Calculated properties

With DFT-PBEsol, we obtain for hafnium germanate (HfGeO4) [P-4m2] (remark: doubtful) a hole mass (harmonic mean over directions) of 1.544 m_e.
With DFT (LDA), we obtain for FePdAs2Se2 [P21] (under 10 GPa) a volume of 15.7 Å³ per atom.
With MACE-MPA-0 (machine-learned potential), we obtain for PbSnHfTiO6 [F-43m] a volume of 13.3 Å³ per atom.
Calculations on K4SbTaO6 [P3] with DFT-r2SCAN yield a formation energy of -2.04 eV per atom.
With PET-MAD-S 1.6 (machine-learned potential), we obtain for GaAl2H9 [P-3m1] (remark: without LO-TO splitting) a highest zone-center phonon frequency of 2105 cm⁻¹.
Calculations on Si5Ge3 [P-43m] (+2.4% biaxial strain in the (111) plane) with PBE0@PBE yield a calculated smallest direct gap of 1.508 eV.
Calculations on InVCSn [P3m1] (under 1.5 GPa) with DFT-r2SCAN yield a density of states within about 0.2 eV of the Fermi level of 0.513 states/eV per atom, a mean Fermi velocity of 4.082 10⁵ m/s, a spin polarisation near the Fermi level of 31.57 % and a largest spin moment on one atom of 1.655 μB.
Calculations on WTiS3Se [Cm] with MACE-MPA-0 (machine-learned potential) (remark: doubtful: it includes the strain energy of another functional's geometry) yield a formation energy of -0.88 eV per atom.
Calculations on TiSnSe4 [P-3m1] with DFT (LDA) yield a volume of 22.5 Å³ per atom.
With HSE06@PBE, we obtain for 3R-MoSSe (+2% axial strain in the [11-20] direction) a calculated smallest direct gap of 2.052 eV.
Calculations on Pb4CI4 [I4/mmm] with DFT-r2SCAN yield a volume of 32.0 Å³ per atom.
Calculations on hexagonal tungsten disilicide [P6222] with revTPSS yield a formation energy of -0.44 eV per atom. Experimentally, WSi2 (tetragonal, I4/mmm) has a formation enthalpy of -22.4 kcal/mol, or -0.324 eV/atom.
Calculations on WBiBr [P-6m2] with rev-vdW-DF2 (remark: doubtful: it includes the strain energy of another functional's geometry) yield a formation energy of 0.52 eV per atom.
Calculations on zircon-type scandium phosphate [I41/amd] (+0.75% axial strain in the [110] direction) with DFT-PBEsol yield a lattice constant a of 6.596 Å, a lattice constant c of 5.782 Å, a density of 3.695 g/cm³, a mean distance to the nearest neighbour of 1.647 Å, a shortest distance from O to its first shell of neighbours of 1.545 Å and a longest distance from O to its first shell of neighbours of 1.545 Å. Experiment gives ScPO4 (xenotime (zircon-type) tetragonal, I41/amd) a = 6.571, c = 5.789 Å (300 K, powder XRD). Experiment gives unstrained ScPO4 (tetragonal, I41/amd) a density of 3.7 g/cm³.
Calculations on ZrTiGe2 [R-3m] (-1.6% uniaxial strain along [0001]) with DFT (LDA) yield a calculated band gap of 0.00 eV.
Calculations on LiFeMo2O8 [P-1] with PBE+U yield a lattice constant a of 6.836 Å, a lattice constant b of 7.139 Å and a lattice constant c of 7.675 Å. When it is measured, a = 6.759, b = 7.177, c = 7.24 Å (single crystal, 173 K, single-crystal diffraction, on the paper's own axes).